Simulation summary

orthorhombic ZrSc2Pt3Pd3In3 (Imm2) (biaxially strained by +1% in the (100) plane) was studied in HSE, where its calculated band gap equals 0.00 eV.
Within HSE, orthorhombic ordered Mg0.75Hg0.25O (Pmm2) (remark: doubtful) is found to have a calculated band gap of 0.84 eV.
Within HSE06+D3(BJ), monoclinic MoSTe (Cm) (+3% uniaxial deformation along [010]) is found to have a calculated band gap of 1.02 eV.
Within TASK, monoclinic Ba2CuNiO4 (barium copper nickel oxide) (C2/m) (-3% biaxial strain parallel to (001), zero out-of-plane strain) is found to have a calculated band gap of 0.92 eV.
Within r²SCAN, tetragonal CaIrSn intermetallic (P4/nmm) (biaxially strained by +3% in the (001) plane) is found to have a calculated band gap of 0.00 eV.
rhombohedral In4AlP3As2 (R3m) was studied in DD-r2SCANH, where its calculated band gap equals 1.30 eV.
rhombohedral magnesium cyanamide (R-3m) was studied in GW (G0W0@r2SCAN), where its calculated band gap equals 6.44 eV.
Within HSEsol, tetragonal Fe2Pd3Zn intermetallic (P4/mmm) is found to have a calculated band gap of 0.00 eV.
Mo6ZnSi (Pm-3) was studied in HSE, where its calculated band gap equals 0.00 eV.
tetragonal AgPd2Sn intermetallic (P4/mmm) was studied in rSCAN, where its calculated band gap equals 0.00 eV.
triclinic HgTlAlSeTe3 (P1) was studied in HSE, where its calculated band gap equals 1.16 eV.
Within HSE, hexagonal lanthanum fluoride selenide (P6_3/mmc) is found to have a calculated band gap of 2.63 eV. Experimentally, LaSeF (P63/mmc) has a band gap of 2.81 eV (powder, diffuse reflectance).
Within HSEsol, cubic Sc6Sn2C (scandium tin carbide) (Fm-3m) is found to have a calculated band gap of 0.00 eV.
2H-gallium arsenide (biaxially strained by -1.5% in the (11-20) plane) was studied in HSE, where its calculated band gap equals 1.25 eV. In experiments on unstrained GaAs (phase not stated), the band gap is 1.4 eV (direct, absorption edge).
Within rVV10, AgAs2F12 (P-1) is found to have a calculated band gap of 0.00 eV.
Within LDA, 2H delafossite copper aluminum oxide is found to have a calculated band gap of 2.18 eV.